Computed values

magnesium cadmium oxide (MgCd2O3) (P-3m1, #164) / PBEsol / volume: 11.8 Å³ per atom
rock-salt GaN (Fm-3m, #225) / r2SCAN / volume: 9.4 Å³ per atom [experiment: GaN (P63mc): volume 11.52 Å³/atom (diffraction)]
Si3GeN4SeO (P1, #1) / r2SCAN / volume: 13.0 Å³ per atom
Ti3S2 (R32) / LDA / volume: 15.6 Å³ per atom
intermetallic TiZr2Al (R-3m, #166), +1.6% [11-20] uniaxial strain / EAM (force field) / volume: 20.6 Å³ per atom
intermetallic NiAl2 (P-3m1, #164), +1.5% (0001) biaxial strain / MS2 / volume: 13.8 Å³ per atom
Au2SnPSb (Amm2, #38) / PBEsol / volume: 24.9 Å³ per atom
intermetallic FeCoPt6 (P4mm, #99) / PBEsol / volume: 14.2 Å³ per atom
titanium tantalum niobium nitride (TiTa2Nb2N5) (C2/m, #12), +3% (010) biaxial strain / PBEsol / volume: 10.8 Å³ per atom
β-Cu2HgI4 (I-42m, #121) / PET-MAD-S 1.6+D3(BJ) (machine-learned potential) / volume: 32.0 Å³ per atom [experiment: volume 32.45 Å³/atom (diffraction)]
sodium niobium tungsten oxide (NaNbWO6) (Imma, #74) / PBEsol / volume: 15.4 Å³ per atom
Ga3As2Sb (Imm2, #44) / PET-OMAD-S (machine-learned potential) / volume: 24.5 Å³ per atom